Computed values

orthorhombic SnGe3O8 (Cmmm), -1.5% [001] uniaxial strain | DFT (PBE) | a-axis lattice constant 6.460 Å | unit cell dimension b 6.545 Å | c lattice constant 5.909 Å | ρ 6.175 g cm⁻³ | ⟨dNN⟩ 1.915 Å | distance from tin to the closest atom in its first coordination shell 2.033 Å
trigonal Co2CuAl (P3m1) | DFT (PBE) | average volume per atom 12.1 A^3/atom
monoclinic BiSbS3 (C2), under biaxial strain of +1% in the (001) plane | optB88-vdW | mh* (harmonic average over directions) 0.662 mₑ
α-calcium fluoride, -0.75% [110] uniaxial strain | r2SCAN meta-GGA | wavenumber of the lowest-lying optical phonon at the Brillouin zone centre (negative if imaginary) 268.0 cm^-1
trigonal Ga2AlP3 (P3m1), +2% [0001] uniaxial strain | DFT (PBEsol) | mean transverse strain ε_trans -0.376 %
trigonal GaAl2Sb3 (P3m1), under biaxial strain of +2.4% in the (10-10) plane | WC | calculated minimum direct band gap 0.199 eV
Heusler Co2MnGa (Fm-3m) | DFT (PBEsol) | bulk modulus 220 GPa
TaMoS4, sheet | DFT (PBEsol) | density of electronic states g(E) within roughly 0.2 eV on either side of the Fermi level 0.446 states/eV per atom
titanium dioxide-II | HSE06 hybrid DFT | calculated band gap 4.10 eV [experiment: TiO2 (Pbcn): band gap 3.18 eV (powder, nanostructure, valence-loss EELS and UV-VIS diffuse reflectance)]
trigonal Ga3AlN3P (P3m1), under biaxial strain of +1.5% in the (0001) plane | PET-MAD-S 1.6 (machine-learned potential) | average volume per atom 13.4 A^3/atom
tetragonal Cd2SeTe (P-4m2), under biaxial strain of +3% in the (001) plane | DFT (PBEsol) | (001) out-of-plane strain -4.404 %
rhombohedral Na2Cr3SbO8 (R-3m) | r2SCAN meta-GGA | maximum atom-resolved spin moment 2.930 μB
cubic strontium fluoride (Fm-3m), P = 4 GPa | DFT (PBE) (remark: without LO-TO splitting) | highest-frequency Γ mode without LO–TO splitting 295 cm^-1 [experiment: SrF2 (fluorite, Fm-3m) at ambient pressure: highest zone-centre phonon 383 cm⁻¹ (300 K)]
hexagonal gallium nitride, P = 2.5 GPa | GFN1-xTB (tight binding) | average volume per atom 12.6 A^3/atom [experiment: GaN (P63mc) at ambient pressure: volume 11.52 Å³/atom (diffraction)]
tetragonal HfZr2TiSe8 (P-42m) | r2SCAN meta-GGA | calculated band gap 0.46 eV
SnZrO3 (R3m), -1% biaxial strain in the (0001) plane | DFT (PBEsol) | (0001) out-of-plane strain 1.135 %
cubic tellurium (Pm-3m), under biaxial strain of +1.5% in the (110) plane | DFT (PBE) | average volume per atom 33.1 A^3/atom [experiment: unstrained Te (P3221): volume 33.77 Å³/atom (diffraction)]
stannite-type CZTS, under biaxial strain of +1.6% in the (100) plane | DFT (PBE) | ΔE vs. the undeformed cell 2.434 meV per atom
hexagonal Y2InGaO6 (P-6m2), [11-20]–[0001] shear strain: +2.4% | DFT-LDA | mh* (harmonic average over directions) 1.191 mₑ
tetragonal Ba2ZrPbO6 (P4/mmm) | MACE-MPA-0 (machine-learned potential) | shear modulus (VRH average) 64.83 GPa | isotropic Young's modulus in the Voigt–Reuss–Hill (VRH) scheme 164.6 GPa | Poisson's ratio (Voigt–Reuss–Hill average) 0.270 | aggregate compressional wave velocity VP 5.428 km/s | transverse wave speed cT in a polycrystalline solid 3.048 km/s | elastic Debye temperature θD 401.4 K
monoclinic Sr2SeSO2 (Cc) | r2SCAN meta-GGA (remark: doubtful: it includes the strain energy of another functional's geometry) | ΔEf -1.93 eV/atom
monoclinic WMoN3F3 (Cm) | MS2 (remark: doubtful: it includes the strain energy of another functional's geometry) | ΔEf -0.95 eV/atom
wurtzite beryllium oxide (P63mc), under biaxial strain of +1.2% in the (0001) plane | HSE06 hybrid DFT | calculated minimum direct band gap 9.082 eV [experiment: unstrained BeO (wurtzite, P63mc): band gap 10.6 eV]
tetragonal BaPbNb2O6 (P4/mmm), P4/mmm site ordering, fraction of unlike pairs = 33% | r2SCAN meta-GGA | density of electronic states g(E) within roughly 0.4 eV on either side of the Fermi level 0.287 states/eV per atom | ΔE relative to the Fm-3m configuration 2.193 meV per atom
trigonal SnGe2Se3 (P-3m1) | r2SCAN meta-GGA | calculated band gap 0.00 eV
trigonal YLuAl2O6 (P-3m1), under biaxial strain of +2% in the (0001) plane | MACE-MPA-0 (machine-learned potential) | average volume per atom 11.9 A^3/atom
tetragonal HfNbC2 (P4/mmm), under biaxial strain of +1.6% in the (100) plane | DFT (PBE) | density of electronic states g(E) within roughly 0.2 eV on either side of the Fermi level 0.315 states/eV per atom | average Fermi velocity 6.820 10⁵ m/s | ΔE vs. the undeformed cell 10.81 meV per atom | average of the two in-plane principal stresses (tension taken as positive) 8.948 GPa
Sc3GaO6 (R3), -3% biaxial strain in the (11-20) plane | DFT (PBEsol) | average electron effective mass 1.80 mₑ
tetragonal HfZr3C4 (P4/mmm), under biaxial strain of +0.5% in the (001) plane | PET-MAD-S 1.6 (machine-learned potential) | ΔE vs. the undeformed cell 1.003 meV per atom | average of the two in-plane principal stresses (tension taken as positive) 2.458 GPa
BiSbIBr5, free-standing 2D crystal, +1.5% equibiaxial in-plane strain | HSE06@PBE | calculated band gap 3.13 eV
rhombohedral Bi2FeAlO6 (R3), +3% biaxial (0001) strain at constant perpendicular cell length | r2SCAN meta-GGA (remark: not the ground state; doubtful: two programs disagree under PBEsol) | ΔE vs. the undeformed cell 22.09 meV per atom
germanium telluride, free-standing 2D crystal, -1% equibiaxial in-plane strain | DFT (PBEsol) (remark: without LO-TO splitting) | highest-frequency Γ mode without LO–TO splitting 194 cm^-1